First-principles data

| Compound | Space group | Case | Theory | Remark | Result | experiment |
|---|---|---|---|---|---|---|
| Zr$_{3}$TiN$_{4}$ | No. 123 | +0.75% biaxial strain in the (001) plane | DFT-PBE | without LO-TO splitting | maximum zone-center phonon frequency (no LO-TO splitting) 605 cm^-1 | - |
| In$_{2}$AlN$_{3}$ | No. 36 | +2.25% biaxial strain in the (100) plane, other dimensions held | HSE06@PBE | - | theoretical electronic band gap 1.43 eV | - |
| titanium(III) oxychloride (TiOCl) | No. 59 | +3% biaxial strain in the (001) plane, other dimensions held | rVV10 | - | DOS within ~0.2 eV of E$_{F}$ 0.634 states/eV per atom; average in-plane normal stress (+ tensile, − compressive) 5.303 GPa | - |
| ScGaAlN$_{3}$ | No. 107 | - | MACE-MPA-0 (machine-learned potential) | - | volume 10.1 Å3/atom | - |
| CuIn2 | Fm-3m | - | LAK | - | volume 22.5 Å3/atom | - |
| Bi$_{4}$S$_{3}$Te$_{3}$ | No. 160 | - | DFT-r2SCAN | - | theoretical smallest valence-to-conduction band gap at the same k-point 0.406 eV | Bi2Te1.5S1.5 (alloy, R-3m): band gap = 0.2 eV (ARPES at 10-80 K) |
| Ba$_{3}$SrTa$_{2}$O$_{9}$ | No. 164 | - | DFT-r2SCAN | - | theoretical smallest valence-to-conduction band gap at the same k-point 4.006 eV | - |
| PbSi$_{5}$C$_{3}$Ge$_{3}$ | No. 156 | - | WC | - | theoretical electronic band gap 0.00 eV | - |
| argutite (germania) | - | +1% biaxial strain in the (100) plane | DFT-PBEsol | - | volume 9.5 Å3/atom | unstrained GeO2 (P42/mnm): volume = 9.23 Å³/atom (diffraction) |
| Ca5Zn2O7 | C2/m | - | WC | doubtful: it includes the strain energy of another functional's geometry | formation enthalpy -2.77 eV/atom | - |
| Ga$_{5}$Al$_{3}$N$_{8}$ | No. 156 | - | DFT-PBE | - | static ε$_{r}$ 10.0 | - |
| Hg2SeTe | P-4m2 | - | DFT-PBEsol | - | volume 31.8 Å3/atom | - |